Computed values

We ran DFT-r2SCAN on cadmium replacing aluminum (Cd_Al) in Al4CuMo (space group I4/mmm, No. 139) (sublattice concentration 1/16) and found that its unit-cell parameter a is 6.211 Å, its cell length c is 5.534 Å, its average distance from the impurity site to the 10 nearest atoms is 2.884 Å and its lattice volume change on a per-atom basis is 1.562 %.

We ran r2SCAN+D4 on the (11-20) surface of In3AlP4 (space group R-3m) (3.8 Å film) (remark: doubtful: the gap is so narrow that the bands may be crossed or inverted) and found that its calculated Eg (direct) is 0.096 eV. Measurements on In3AlP4 (alloy, P63mc) find a band gap of 2.05 eV (nanostructure, 300 K, cathodoluminescence).

When Ni8P (space group I4/mmm, No. 139) is calculated with PET-OMat-S (machine-learned potential) (remark: without LO-TO splitting), the top zone-centre optical mode is 290 cm⁻¹.

When NiRu2Sc3Sn3(10-10) (space group P-62m, No. 189) (slab thickness = 12.8 Å) is calculated with DFT-r2SCAN, the calculated electronic band gap is 0.00 eV.

We ran HISS on the (110) surface of Ir5CoAl4 (space group P4/mmm) (6.3 Å film) and found that its DOS within ~0.2 eV of EF is 0.331 states/eV per atom, its spin polarization P close to the Fermi level is -15.56 % and its largest on-site spin moment is 2.527 μ_B.

We ran DFT-r2SCAN on a neutral missing zinc atom (v_Zn) (5-fold site) in BaPtZn3 (space group I4mm, No. 107) (calculated in a cell of 25 atoms) and found that its average nearest-neighbor outward relaxation at the defect site is 0.404 Å and its maximum atomic displacement in the host lattice is 0.819 Å.

When BaCs2S4Sn2(010) (space group C2/m, No. 12) (slab thickness = 4.1 Å) is calculated with HISS, the electron affinity (EA) is 2.39 eV.

When CdK2S4Sn (space group I-42m, No. 121) is calculated with SCAN (remark: doubtful: it includes the strain energy of another functional's geometry), the ΔEf is -1.02 eV/atom.

We ran DFT-HSE06 on arsenic replacing silver (As_Ag) in α′-Ag3In (sublattice concentration 1/24) and found that its DOS within ~0.4 eV of EF is 0.272 states/eV per atom.

We ran DFT-r2SCAN on a neutral missing oxygen atom (v_O) (site 1 of 8) in GeO4Ti (space group Cm, No. 8) (36-atom supercell, referenced to the pure elements) and found that its energy of formation is 4.38 eV.

We ran DFT-r2SCAN on zinc replacing titanium (Zn_Ti) in geikielite (MgO3Ti) (sublattice concentration 1/8) and found that its unit-cell parameter a is 5.056 Å, its cell length c is 13.89 Å, its average distance from the impurity site to the 6 nearest atoms is 2.036 Å and its lattice volume change on a per-atom basis is 0.271 %.

When AlAs3In2 (space group C222_1, No. 20) is calculated with PET-OMAD-S (machine-learned potential), the lowest zone-center optical phonon frequency (negative if imaginary) is 45.04 cm⁻¹.

When the (110) surface of Sc2AsSb (space group P4/mmm) (8.4 Å film) is calculated with rMS-RPBEl (remark: doubtful: it includes the strain energy of another functional's geometry), the surface energy γ is 0.50 J/m².

We ran DFT-r2SCAN on Ca2LaPt2 (space group I4/mmm, No. 139) and found that its cell volume per atom is 25.6 Å3/atom.

We ran DFT-PBEsol on tetragonal Heusler MnRh2Sb(100) (slab thickness = 4.1 Å) and found that its DOS within ~0.2 eV of EF is 0.712 states/eV per atom, its spin polarization P close to the Fermi level is 10.36 % and its largest on-site spin moment is 4.061 μ_B.

When a neutral tellurium antisite on the sulfur site (Te_S) in Ca3STe2 (space group P6_3/mmc, No. 194) (36-atom supercell, referenced to the pure elements) is calculated with AM05 (remark: doubtful: it includes the strain energy of another functional's geometry), the energy of formation is 0.51 eV.